Calculated properties

monoclinic zinc diarsenide by RPBE -> mean atomic volume 25.1 Å^3/atom; vs measured: volume = 23.29 Å³/atom (diffraction)
orthorhombic lithium tetrahydroborate by GGA-PBEsol -> calculated minimum direct energy gap 6.76 eV
PdPb₂ [I4/mcm] by B3LYP -> mean atomic volume 25.3 Å^3/atom; vs measured: volume = 22.95 Å³/atom (diffraction)
rhombohedral B4C [R-3m] by revTPSS -> speed of sound for longitudinal waves 13.6 km/s, speed of sound (shear) 8.31 km/s, T_D 1398 K; vs measured: longitudinal speed of sound = 14.08 km/s (ceramic, average over several tests, plate impact tests), transverse speed of sound = 8900 m/s (300 K), Debye temperature = 1480 K (polycrystal, from elastic constants, ultrasonic pulse-echo overlap)
normal spinel magnesium aluminum oxide by PBE+D3 (remark: without LO-TO splitting) -> maximum zone-center phonon frequency (no LO-TO splitting) 750 1/cm; vs measured: highest zone-centre phonon = 768 cm⁻¹ (cubic spinel, single crystal, confocal Raman)
CdI2-type titanium dichloride by r²SCAN+U+rVV10 (remark: it relaxed far from the starting structure; in its own antiferromagnetic order) -> net magnetic moment μ 0.00 μ_B/atom
monoclinic zinc tungstate by BLYP (remark: the highest of several in any direction) -> ω_LO(q → 0) 842 1/cm
cubic antiperovskite MgNi₃C by GGA-PBE -> local spin moment on Ni 0.00 μB
zinc-blende aluminium phosphide [F4̄3m], based on the r2SCAN crystal structure by r²SCANh -> calculated bandgap 2.41 eV; vs measured: band gap = 2.52 eV (0 K, indirect)
calcium fluoride [Fm3̄m] by BEEF-vdW -> speed of sound for longitudinal waves 6.23 km/s, speed of sound (shear) 3.43 km/s, T_D 462 K; vs measured: longitudinal speed of sound = 6.655 km/s (fluorite, 298 K, Hill average of single-crystal constants, pulse ultrasonic), transverse speed of sound = 3.62 km/s (fluorite), Debye temperature = 508 K (calorimetric, low-temperature heat capacity)
Li2Mo2O5(SeO3)2 [Pmn21] by B3LYP -> calculated minimum direct energy gap 4.06 eV
Pd3P2S8 [P-3m1], on the r2SCAN+rVV10 structure by G0W0 from PBE -> calculated bandgap 2.46 eV; vs measured: optical gap = 2.2 eV (approximate value)
SrIn₂As₂ [P6₃/mmc] by optB86b-vdW -> shear modulus of a randomly oriented polycrystal 29.1 GPa, orientation-averaged Young's modulus 72.3 GPa, effective isotropic Poisson ratio 0.244, stiffness matrix element C11 87.8 GPa, stiffness matrix element C12 25.9 GPa, stiffness matrix element C13 27.5 GPa
K₄Ge(P₂S₆)₂ [C2/c] by GGA-PBE -> mean atomic volume 28.8 Å^3/atom; vs measured: volume = 25.91 Å³/atom (293 K, diffraction)
rutile (titania), based on the r2SCAN crystal structure by r²SCANh -> calculated bandgap 3.07 eV; vs measured: band gap = 3.02 eV (rutile, direct)
RhSn₂ [I4/mcm] by optB88-vdW -> lattice parameter along the a axis 6.494 Å, length of lattice vector c 5.784 Å; vs measured: a = 6.411, c = 5.654 Å (CuAl2 type)